Calculated properties

## TiMoH3 (P4/nmm), element: H
r2SCAN, harmonic results
softest optical mode frequency at the Γ point (r2SCAN, negative for an unstable mode): 129 cm^-1
highest q = 0 phonon frequency from the analytic part of the r2SCAN dynamical matrix: 1354 cm^-1
lowest phonon frequency at cell-doubling wave vectors from r2SCAN (negative values denote imaginary modes): 50 cm^-1
max. imag. phonon freq. (r2SCAN, listed as negative, 0 if none): 0 cm^-1
maximum phonon frequency (r2SCAN): 1397 cm^-1
centre of gravity of the r²SCAN vibrational density of states: 832 cm^-1

## ordered YIn0.5Al0.5 (Fm-3m)
r2SCAN results
net magnetic moment μ: 0.00 μB/atom

## ilmenite-type AgSbO3
an independent-particle absorption spectrum (r2SCAN+rVV10, shifted to HSE06's gap) results
Δn(589 nm): 0.034
n at 589 nm: 2.10
calculated absorption onset relative to the band gap: 0.59 eV

## CaNiGe (Pnma)
PBEsol results
mean atomic volume: 17.4 Å3/atom

## LiGe2Cl3 (P-3m1)
r2SCAN+D4 results
net magnetic moment μ: 0.00 μB/atom

## Sc3GaN (Pm-3m)
phonons alone in r2SCAN, at 300 K results
electron mean free path λ at 300 K (r2SCAN): 9.1 nm

## NiF4 (I41md)
r2SCAN+U results
net magnetic moment μ: 0.00 μB/atom

## ZrTi2O6 (Pbcn)
r2SCAN results
ΔEf: -3.46 eV per atom

## Li2AgGe (R-3m)
r2SCAN+rVV10 results
ΔEf: -0.32 eV per atom

## BaTlGa (P63mc)
r2SCAN results
net magnetic moment μ: 0.00 μB/atom

## Pd2Be2Ge (I4/mmm)
r2SCAN results
mean atomic volume: 12.9 Å3/atom

## Ge2SeBr2 (Cm)
r2SCAN+rVV10 results
net magnetic moment μ: 0.00 μB/atom

## Mg2PtO4 (Imma)
r2SCAN results
net magnetic moment μ: 0.00 μB/atom

## K4WGeP4 (I222)
r2SCAN+rVV10 results
net magnetic moment μ: 0.00 μB/atom

## Li2BaSrN2 (P-3m1)
HSE06 results
calculated band gap Eg: 1.65 eV

## AuZnGe (F-43m)
r2SCAN results
ΔEf: -0.06 eV per atom

## orthorhombic HCN (Imm2)
r2SCAN, of the electrons alone, at long wavelengths results
refr. index: 1.433
double refraction: 0.240
expt.: HCN (Imm2): refractive index = 1.39 (film, at 670 nm, 120 K, two-laser interferometry)

## Rb2SrCl4 (I4/mmm)
r2SCAN+D3 results
density ρ: 2.59 g/cm³
signed distance to the hull of all other phases (positive above): 78 meV atom⁻¹

## HfTaSe (P4/nmm)
linear response in PBEsol results
λ: 0.48

## Ac2GeTe7 (Cmm2), wavelength: 633, thickness: 10
r2SCAN results
CIE 1976 colour parameter b*: 6
C*: 8
solar absorptance of a flat surface: 47 %
luminous transmittance in daylight (10 nm film): 62 %
hyperbolic window width ΔE: 1.43 eV
ΔR between polarizations at 633 nm: 18 points

## Rb2PtF6 (P-3m1)
r2SCAN results
static k value: 5.5

## NaHgSb (P63/mmc)
r2SCAN+rVV10 results
density ρ: 6.77 g/cm³
signed distance to the hull of all other phases (positive above): 57 meV atom⁻¹
crystal binding energy relative to isolated atoms: 1.84 eV per atom
D(EF): 0.038 per eV per atom

## Zr2PbC MAX phase
r2SCAN+rVV10 results
solar absorptance of a flat surface: 45 %
localised surface plasmon Q factor (−ε1/ε2) for 633 nm light: 0.00
optical reflectivity at a wavelength of 633 nm: 49 %

## K4Mg4H3F9 (Pm-3n)
r2SCAN results
fully quasi-harmonic mean linear thermal expansivity at T = 300 K computed with r2SCAN: 20.9 10⁻⁶/K
percentage of the positive CTE contribution offset by negative-Grüneisen modes at 300 K (r2SCAN): 0.0 %